Calculated properties

Compound, Space group, Case, experimental value, Theory, Remark, Result
orthorhombic BaAu₂AlGa, #25, shear strain of +2.4% between the [010] and [001] directions, -, PBEsol, -, calculated band gap E_g 0.00 eV
monoclinic Au₂In₅, #12, -, -, PBEsol, -, DOS near E_F (about ±0.2 eV) 0.403 states/eV per atom
tetragonal TaFePt₂, #139, spin-parallel state, -, LDA, -, net magnetization 0.56 Bohr magnetons per atom
NpAlGa, P63/mmc, -, -, PBEsol, -, average volume per atom 17.9 A^3/atom
monoclinic Ca₄Ni₄Pb, #12, -, -, r²SCAN+rVV10, -, ΔE_f -0.15 eV per atom
orthorhombic HgSnAs₂, #25, -, -, r2SCAN, doubtful: it includes the strain energy of another functional's geometry, energy relative to the ordered I4̄2d structure 21.32 meV atom⁻¹
rock salt lanthanum nitride, #225, -, "bulk modulus 135 GPa (rocksalt (B1), powder, 300 K, high-pressure XRD)", PBEsol, -, bulk modulus B_0 129 GPa
monoclinic NS₃F, #7, -, -, PBEsol+D3(BJ), doubtful, m_h* (harmonic average over directions) 3.205 m_0